Simulation summary

Crystal & Symmetry & System & observed & Functional & Remark & Result \\
\hline
orthorhombic CdBe3S3Se & Pmm2, No. 25 & - & - & r2SCAN & - & atomic volume 17.5 A^3/atom \\
orthorhombic InAlAsSb & Pmc21, No. 26 & - & - & PET-OMAD-S (machine-learned potential) & - & Debye temperature from elastic constants 247.2 K \\
monoclinic CuMn3Ag2 & Pm, No. 6 & - & - & PBEsol & - & computed bandgap energy 0.00 eV \\
triclinic Ag2BiGaSe4 & P1, No. 1 & Cm-ordered & - & r2SCAN & - & ρ 7.410 g/cm3; average distance from each atom to its closest neighbor 2.678 Å \\
cubic krypton & Im-3m, No. 229 & pressure: 2 GPa & - & rVV10 & doubtful & direction-averaged hole mass m_h (harmonic mean) 1.214 m_e \\
Fe4Co4SiGe3 & Pm & - & - & r2SCAN & - & electronic DOS in a window of about ±0.4 eV centered on the Fermi energy 0.619 states/eV per atom; spin polarisation in the vicinity of the Fermi level -48.43 %; max. atomic spin moment m_s 2.850 μB \\
cubic TiTcPdAl & F-43m, No. 216 & - & - & PBEsol & - & atomic volume 14.2 A^3/atom \\
triclinic C4H5N3O5 & P-1, No. 2 & pressure: 2 GPa & C4H5N3O5 (P-1): a = 6.302, b = 6.923, c = 8.233 Å (single crystal, 170 K, single-crystal X-ray diffraction, on the paper's own axes) & r2SCAN+D3(BJ) & - & lattice constant a 6.103 Å; unit-cell edge length b 6.694 Å; lattice constant c 7.686 Å; ρ 1.999 g/cm3; average distance from each atom to its closest neighbor 1.138 Å; minimum distance from H to its nearest neighbors 0.973 Å \\
rhombohedral ZnV2O4 & R3m, No. 160 & NSP calculation & - & vdW-DF2 & - & electronic DOS in a window of about ±0.4 eV centered on the Fermi energy 0.548 states/eV per atom \\
MnGe3Te4 & R-3m & - & - & N12 & - & net magnetization 0.58 μB/atom \\
cubic niobium-three-tin & - & +1.6% uniaxial deformation along [001] & unstrained Nb3Sn (Pm-3n): volume = 18.49 Å³/atom (diffraction) & r2SCAN & - & atomic volume 18.7 A^3/atom \\
tetragonal CuAlOSe & P4/nmm, No. 129 & - & - & RPA@r2SCAN & - & E_f -1.31 eV atom⁻¹ \\
tetragonal UIrGa5 & P4/mmm, No. 123 & - & - & PBEsol+SOC & - & max. atomic spin moment m_s 1.286 μB; magnitude of the largest atomic orbital magnetic moment 1.230 μB \\
orthorhombic Ba2AgAuIn & Pmmn, No. 59 & - & - & PBEsol & - & computed bandgap energy 0.00 eV \\
orthorhombic CaNiSi2 & Cmcm, No. 63 & - & - & HISS & - & atomic volume 16.5 A^3/atom \\
rhombohedral Pt3Cu4 & R3m, No. 160 & pressure: 6 GPa & - & r2SCAN & - & atomic volume 13.1 A^3/atom \\
orthorhombic Nb6Mo5Co & Immm, No. 71 & - & - & PET-OMat-S (machine-learned potential) & - & Hill-averaged shear modulus G_H 68.56 GPa; polycrystalline Young's modulus (Hill) 185.1 GPa; Poisson's ratio (Voigt–Reuss–Hill average) 0.350; longitudinal sound speed in the polycrystalline material 5.691 km/s; transverse sound velocity v_t of the polycrystalline aggregate 2.736 km/s; Debye temperature from elastic constants 359.3 K \\
orthorhombic WPd4Ag & Pmmm, No. 47 & - & - & MACE-MPA-0 (machine-learned potential) & without LO-TO splitting & top zone-centre optical mode 191 cm-1 \\
orthorhombic MgLi2SiS4 & Ama2, No. 40 & - & - & HSE03 & doubtful: it includes the strain energy of another functional's geometry & energy relative to the I-42m ordering 201.5 meV/atom \\
monoclinic ZrV2Te4 & Cm, No. 8 & - & - & HSE06 & - & computed bandgap energy 0.18 eV \\
CsBiSe2 & R3m & - & - & HSE06 & - & E_f -0.81 eV atom⁻¹ \\
tetragonal SrLi2InGe & I4mm, No. 107 & - & - & PET-OMAD-S (machine-learned potential) & - & E_f -0.37 eV atom⁻¹ \\
tetragonal CuAuLi8 & I41/a, No. 88 & (001) biaxial strain, ε = +1% & - & HSE12s & - & electronic DOS in a window of about ±0.4 eV centered on the Fermi energy 0.339 states/eV per atom \\
cubic Sr6TaO8 & Fm-3m, No. 225 & (001) biaxial strain, ε = -3% & - & SevenNet-l3i5 (machine-learned potential) & - & total energy per atom referenced to zero strain 14.62 meV/atom; direction-averaged in-plane stress σ_ip (positive for tension) -4.630 GPa \\